According to GGA-PBE, B6P (R-3m) has a calculated band gap of 2.48 eV. When it is measured, the band gap is 3.3 eV (300 K, indirect).
At the PET-OMat-S (machine-learned potential) level, LaPb2 (P6/mmm, No. 191) shows a min. optical phonon freq. at Γ (imag. as negative) of -46.96 1/cm.
At the AM05 level, Al4HfZrC5 (R3m, No. 160) shows a mean density of states in a window of roughly ±0.4 eV centred on E_F of 0.158 states/eV per atom.
According to LDA, a sheet of MoSSe (+2% biaxial strain in its plane) has a calculated band gap of 1.38 eV.
According to rSCAN, a sheet of stannous iodide has an IP of 6.20 eV.
According to GGA-PBE, Zr2HfSe6 (P-3m1) has a formation enthalpy of -1.00 eV/atom.
According to r²SCAN, HfPd (Cmcm, No. 63) (on the lattice of HfAl) has a min. optical phonon freq. at Γ (imag. as negative) of 82.88 1/cm.
According to MACE-MPA-0 (machine-learned potential), ZrSnSe4 (I-4, No. 82) (remark: doubtful: it relaxed to a cell whose proportions differ from the given one's by over 8%) has a formation enthalpy of -0.63 eV/atom.
At the HSE06@PBE level, GeSi2N4 (R3m, No. 160) shows a calculated band gap of 3.87 eV.
At the PET-OMat-S (machine-learned potential) level, PtPd2NiGe4 (Pm, No. 6) (remark: without LO-TO splitting) shows a highest phonon wavenumber at q = 0 (without LO–TO splitting) of 244 1/cm.
At the PBE+D3(BJ) level, InVSe4 (Pmn21) (-1.6% biaxial strain in the (001) plane) (remark: doubtful: the average over energy may be far from the value at the Fermi level itself, and can even change the other way) shows a mean density of states in a window of roughly ±0.4 eV centred on E_F of 0.540 states/eV per atom.
According to GGA-PBE, K2OsCl5Br (I4mm, No. 107) (-3% biaxial strain in the (001) plane) has a length of lattice vector a of 6.890 Å, a c-axis lattice parameter of 10.47 Å, a density of 3.512 g/cm^3, a ⟨d_NN⟩ of 2.608 Å, a smallest first-neighbour distance of chlorine of 2.341 Å and a largest Cl–ligand distance in the first coordination shell of 2.371 Å.
At the r²SCAN level, La4Cr2Os4O19 (I222, No. 23) shows a net spin moment of 0.00 μ_B/atom.
At the PBEsol+D3(BJ) level, InAlPSb (Pmm2) (+2.4% uniaxial strain along [001]) shows a total energy per atom referenced to zero strain of 2.523 meV per atom and a uniaxial normal stress (compression negative) of 1.351 GPa.
At the GGA-PBEsol level, Li9P2N (R-3m, No. 166) shows a length of lattice vector a of 7.134 Å, a c-axis lattice parameter of 13.29 Å, a density of 1.177 g/cm^3, a ⟨d_NN⟩ of 2.183 Å, a smallest first-neighbour distance of lithium of 1.901 Å and a largest Li–ligand distance in the first coordination shell of 2.660 Å.
At the CHGNet 0.3.0+D3(BJ) (machine-learned potential) level, W2Mo2S5Se3 (P3m1, No. 156) (+3% biaxial strain in the (0001) plane) shows a total energy per atom referenced to zero strain of 24.31 meV per atom and a mean biaxial stress (tension positive) of 6.867 GPa.
At the GGA-PBE level, a sheet of indium(II) selenide (+1.5% biaxial strain in its plane) shows an IP of 5.87 eV.
At the GGA-PBEsol level, TaHfC2 (P4/mmm, No. 123) (at 5 GPa) shows a mean density of states in a window of roughly ±0.2 eV centred on E_F of 0.265 states/eV per atom and an average Fermi velocity of 8.059 10⁵ m/s.
At the LDA level, alpha-bismuth(I) iodide shows a cell volume per atom of 37.9 A^3/atom. Measurements on it find a volume of 39.31 Å³/atom (diffraction).
According to WC, SnO (F-43m) (remark: doubtful: it includes the strain energy of another functional's geometry) has an energy relative to the P4/nmm phase of 500.6 meV per atom.
According to GGA-PBEsol, stannite-type copper zinc tin selenide (-1% uniaxial strain along [001]) has a total energy per atom referenced to zero strain of 0.309 meV per atom and a uniaxial normal stress (compression negative) of -0.409 GPa.
According to GGA-PBE, B2 ZrRu (Pm-3m, No. 221) has a cell volume per atom of 17.5 A^3/atom. Measurements on ZrRu (Pm-3m) find a volume of 17.21 Å³/atom (diffraction).
At the r²SCAN level, K2ZrMoO6 (P4/mmm, No. 123) shows a mean density of states in a window of roughly ±0.2 eV centred on E_F of 0.105 states/eV per atom.
According to GGA-PBE, Hf2GeSiO8 (Pmmm, No. 47) has a cell volume per atom of 10.8 A^3/atom.